Task: estimate the a calculation of effective masses (r2SCAN on HSE06's structure, without spin-orbit coupling) result for RhPS (space group Pca21, no. 29).
Answer: mean hole mass in r2SCAN 0.62 mₑ, density-of-states mass of the electrons 1.83 mₑ, electron mass in the lightest direction 0.51 mₑ, electron mass in the heaviest direction 1.25 mₑ, electrons' distance to the next band at their edge 0.40 eV and density-of-states mass of the holes 2.56 mₑ

Task: estimate the r2SCAN+rVV10 result for KBiS2 (space group C2/c, no. 15).
Answer: volume 29 Å³ per atom
Experiment gives KBiS2 (R-3m) a volume of 27.18 Å³/atom (293 K, diffraction).

Task: estimate the DFT (r2SCAN) result for Ti3O (space group R-3c, no. 167).
Answer: magnetic moment 0.0 μB per atom

Task: estimate the r2SCAN, of the electrons alone, at long wavelengths result for KHgScS3 (space group P21/m, no. 11).
Answer: birefringence 0.678 and refractive index 2.320

Task: estimate the evGW0 from PBE result for Sr3SbI3 (space group Pm-3m).
Answer: least direct gap by evGW0 2.68 eV

Task: estimate the DFT (r2SCAN) result for MgCo4Ge3 (space group R3, no. 146).
Answer: magnetic moment 0.3 μB per atom

Q: What does DFT-PBEsol give for Mg4CuTl5 (space group P4/m, no. 83)?
A: The volume is 23 Å³ per atom.

Task: estimate the DFT (r2SCAN) result for Li2BaAgCuSe3 (space group Cmcm).
Answer: formation energy -1.1 eV per atom